Compound & Space group & Case & Functional & Remark & Result & observed \\
\hline
Ta5V5Ge6 & Amm2 & - & LDA & - & density of states within about 0.4 eV of the Fermi level 0.697 states/eV per atom & - \\
AgRhGeS$_4$ & Imma, no. 74 & As-for-S substitution ($\mathrm{As_{S}}$) (next to 1 Ag, 1 Ge and 2 Rh), sublattice concentration 1/16 & HSEsol & doubtful: the moment doesn't fit the electron count, so bands are partly filled on this k-mesh & calculated widest gap near the Fermi level 0.625 eV; calculated gap between filled and empty levels 0.000 eV; net spin moment of the cell 0.750 μB; largest spin moment on one atom 0.157 μB & - \\
NiB & Cmcm & - & r²SCAN & - & volume 7.9 Å³ per atom & volume = 8.02 Å³/atom (diffraction) \\
Cd$_5$STe$_4$(100) & Imm2, no. 44 & 9.0 Å thick & HSE & - & surface energy 0.23 J/m² & - \\
Sr$_3$Au$_2$Sn & P4/mmm, no. 123 & - & r²SCAN & - & density of states within about 0.2 eV of the Fermi level 0.531 states/eV per atom & - \\
A15 W(110) & - & 15.1 Å thick & GGA-PBEsol & - & surface energy 3.92 J/m² & W (Im-3m): mean surface energy = 2.765 J/m² \\
Pd$_6$Sb$_2$P(10-10) & P-62m, no. 189 & 12.0 Å thick & r2SCAN+SOC & doubtful: it includes the strain energy of another functional's geometry & surface energy 0.71 J/m² & - \\
La$_3$Mn$_2$N$_5$ & Immm, no. 71 & - & r²SCAN & not the ground state & density of states within about 0.2 eV of the Fermi level 0.550 states/eV per atom; spin polarisation near the Fermi level 54.16 %; largest spin moment on one atom 2.865 μB & - \\
Y$_2$Se$_3$(10-11) & R-3c, no. 167 & 8.8 Å thick & GGA-PBEsol & - & calculated band gap 1.85 eV & - \\
GeSiC$_3$ & Cm, no. 8 & neutral vacancy on the Ge sublattice ($\mathrm{V_{Ge}}$) (site 1 of 2), simulation box of 50 atoms & r²SCAN & - & density of states within about 0.4 eV of the Fermi level 0.112 states/eV per atom & - \\
Mg$_3$Y$_3$PtSi$_2$ & P31m, no. 157 & Zn-for-Si substitution ($\mathrm{Zn_{Si}}$), sublattice concentration 1/12 & GGA-PBEsol & - & density of states within about 0.4 eV of the Fermi level 0.441 states/eV per atom & - \\
Cd$_2$Hg$_4$SeS$_5$ & P1, no. 1 & - & BLYP+D3 & doubtful: it includes the strain energy of another functional's geometry & energy of mixing from CdHg2Se3 and CdHg2S3 in the Cc structure 1.830 meV/atom & - \\
Sr$_2$Sn$_2$Bi(110) & Cmmm, no. 65 & 13.1 Å thick & r2SCAN+SOC & - & density of states within about 0.2 eV of the Fermi level 0.418 states/eV per atom & - \\
Zr$_6$InC & R-3, no. 148 & B-for-C substitution ($\mathrm{B_{C}}$), sublattice concentration 1/4 & r2SCAN+SOC & doubtful: the average over energy may be far from the value at the Fermi level itself, and can even change the other way & density of states within about 0.4 eV of the Fermi level 0.889 states/eV per atom & - \\
Ba$_5$Al$_5$Sn & P-6m2, no. 187 & Bi-for-Sn substitution ($\mathrm{Bi_{Sn}}$), sublattice concentration 1/4 & r²SCAN & - & density of states within about 0.4 eV of the Fermi level 0.339 states/eV per atom & - \\
K$_2$PdS$_2$(100) & Pbam, no. 55 & 6.8 Å thick & HSE & - & ionization potential 3.30 eV & - \\
Gd2S3 & Pnma & (001) surface, 7.5 Å film & PBEsol+SOC & - & largest spin moment on one atom 6.748 μB; largest orbital moment on one atom, in size 0.032 μB & - \\
UCu$_2$As$_2$(11-20) & P-3m1, no. 164 & 8.0 Å thick & GGA-PBEsol & - & mean distance to the nearest neighbour 2.458 Å; distance between the film's outermost nuclei 6.291 Å; shortest distance between two atoms 2.340 Å & - \\
VW$_3$CN$_3$ & P3m1, no. 156 & neutral N self-interstitial ($\mathrm{N_{i}}$), 32 atoms per supercell, pure elements as reference & r2SCAN+SOC & - & defect formation energy 3.55 eV & - \\
CaLa2O4 & Fd-3m & - & LDA & - & calculated widest gap near the Fermi level 3.557 eV; calculated gap between filled and empty levels 3.557 eV & - \\
NbRu$_3$Ge$_2$(101) & P4/mmm, no. 123 & 5.7 Å thick & optB88-vdW & doubtful: it includes the strain energy of another functional's geometry & surface energy 1.88 J/m² & - \\
AcZn$_2$PN$_4$ & I-42m, no. 121 & neutral vacancy on the P sublattice ($\mathrm{V_{P}}$), simulation box of 32 atoms & GGA-PBEsol & - & net spin moment of the cell 5 μB; largest spin moment on one atom 0.758 μB & - \\
CdSnBi$_2$ & I-42d, no. 122 & neutral Sn on the Cd site ($\mathrm{Sn_{Cd}}$), 32 atoms per supercell, pure elements as reference & r²SCAN & doubtful & defect formation energy 0.60 eV & - \\
TiIrRhAl & Imm2 & - & HSE & - & volume 14.0 Å³ per atom & - \\